{"formula": "Ag5CuSn2", "sg": "Pmm2", "xc": "MACE-MPA-0 (machine-learned potential)", "volume per atom [Å³/atom]": 19}
{"formula": "ordered GaP0.5As0.5", "sg": "P3m1, No. 156", "xc": "DFT (PBEsol)", "volume per atom [Å³/atom]": 21}
{"formula": "SnHfO4", "sg": "Cmmm, No. 65", "xc": "DFT (PBEsol)", "volume per atom [Å³/atom]": 12}
{"formula": "ordered Ge0.4Sn0.6", "sg": "R-3m, No. 166", "xc": "r2SCAN meta-GGA", "volume per atom [Å³/atom]": 30}
{"formula": "Ni7Ge2Si2", "sg": "P3m1, No. 156", "case": "at 4 GPa", "xc": "DFT (PBEsol)", "volume per atom [Å³/atom]": 11}
{"formula": "hcp platinum", "sg": "P63/mmc, No. 194", "lab value": "Pt (Fm-3m): volume 15.09 Å³/atom (diffraction)", "xc": "PET-OMAD-S (machine-learned potential)", "volume per atom [Å³/atom]": 15}
{"formula": "HfCuNaSe3", "sg": "Pnma, No. 62", "case": "ε_[001] = +1.2%, uniaxial", "lab value": "unstrained HfCuNaSe3 (Pnma): volume 22.00 Å³/atom (diffraction)", "xc": "PET-OMat-S (machine-learned potential)", "volume per atom [Å³/atom]": 23}
{"formula": "PtZrSe4", "sg": "P-3m1, No. 164", "xc": "PBE+D3(BJ)", "volume per atom [Å³/atom]": 22}
{"formula": "Rb6PAs", "sg": "P-6m2", "xc": "DFT (PBE)", "volume per atom [Å³/atom]": 44}
{"formula": "chalcopyrite silver selenogallate", "lab value": "volume 24.42 Å³/atom (diffraction)", "xc": "MACE-MPA-0 (machine-learned potential)", "volume per atom [Å³/atom]": 26}
{"formula": "Co2HoSb2", "sg": "I4/mmm, No. 139", "xc": "DFT (PBE)", "volume per atom [Å³/atom]": 19}
{"formula": "ordered NbS1.5Te0.5", "sg": "P3m1, No. 156", "xc": "PBE+D3(BJ)", "volume per atom [Å³/atom]": 20}
{"formula": "L12 Cu3Pd", "lab value": "volume 12.56 Å³/atom (diffraction)", "xc": "DFT (PBEsol)", "volume per atom [Å³/atom]": 12}
{"formula": "HfNb2MoN4", "sg": "Cm", "xc": "PET-MAD-S 1.6 (machine-learned potential)", "volume per atom [Å³/atom]": 11}
{"formula": "Be3CdTe4", "sg": "P-43m, No. 215", "xc": "DFT (PBEsol)", "volume per atom [Å³/atom]": 25}
{"formula": "LiGa3", "sg": "Pm-3m", "xc": "r2SCAN meta-GGA", "volume per atom [Å³/atom]": 16}
{"formula": "ordered W0.75Mo0.25O3", "sg": "I4mm, No. 107", "xc": "r2SCAN meta-GGA", "volume per atom [Å³/atom]": 14}
{"formula": "body-centered cubic elemental magnesium", "lab value": "Mg (P63/mmc): volume 23.24 Å³/atom (diffraction)", "xc": "PET-MAD-S 1.6 (machine-learned potential)", "volume per atom [Å³/atom]": 22}
{"formula": "ZrHf2GeO8", "sg": "Pmm2, No. 25", "xc": "DFT (PBE)", "volume per atom [Å³/atom]": 11}
{"formula": "Ni4CaB", "sg": "P6/mmm, No. 191", "lab value": "volume 12.68 Å³/atom (diffraction)", "xc": "DFT (PBE)", "volume per atom [Å³/atom]": 12}
{"formula": "NbP", "sg": "Fm-3m", "xc": "r2SCAN meta-GGA", "volume per atom [Å³/atom]": 16}
{"formula": "Ga2CuPt", "sg": "P4/mmm, No. 123", "xc": "DFT (PBEsol)", "volume per atom [Å³/atom]": 14}
{"formula": "rock-salt lithium hydride", "lab value": "volume 8.45 Å³/atom (diffraction)", "xc": "r2SCAN meta-GGA", "volume per atom [Å³/atom]": 8}
{"formula": "α-cristobalite germanium(IV) oxide", "sg": "P41212, No. 92", "lab value": "GeO2 (P42/mnm): volume 9.21 Å³/atom (diffraction)", "xc": "DFT (PBE)", "volume per atom [Å³/atom]": 16}
{"formula": "Ag3PS4", "sg": "Pmn21", "case": "+2.4% biaxial strain in the (001) plane", "lab value": "unstrained Ag3PS4 (Pmn21): volume 21.32 Å³/atom (diffraction)", "xc": "DFT (PBEsol)", "volume per atom [Å³/atom]": 21}
{"formula": "4H-Ge", "sg": "P63/mmc", "case": "+2% biaxial strain in the (0001) plane", "lab value": "unstrained Ge (Fd-3m): volume 22.63 Å³/atom (298 K, diffraction)", "xc": "DFT (PBEsol)", "volume per atom [Å³/atom]": 24}
{"formula": "ordered Cd0.25Zn0.75S", "sg": "P3m1, No. 156", "xc": "r2SCAN+D4", "volume per atom [Å³/atom]": 21}
{"formula": "gamma-calcium orthosilicate", "case": "(001)-plane biaxial strain: -3%", "lab value": "unstrained Ca2SiO4 (Pnma): volume 13.81 Å³/atom (diffraction)", "xc": "r2SCAN meta-GGA", "volume per atom [Å³/atom]": 13}
{"formula": "WGeSi", "sg": "I4mm, No. 107", "case": "at 6 GPa", "xc": "PET-OMat-S (machine-learned potential)", "volume per atom [Å³/atom]": 14}
{"formula": "Ta6CN5", "sg": "P2/m, No. 10", "case": "at 3 GPa", "xc": "DFT (PBEsol)", "volume per atom [Å³/atom]": 10}
{"formula": "Pb3Ge5", "sg": "Pm", "xc": "r2SCAN meta-GGA", "volume per atom [Å³/atom]": 28}
{"formula": "TiSi2O6", "sg": "C222, No. 21", "xc": "DFT (PBEsol)", "volume per atom [Å³/atom]": 16}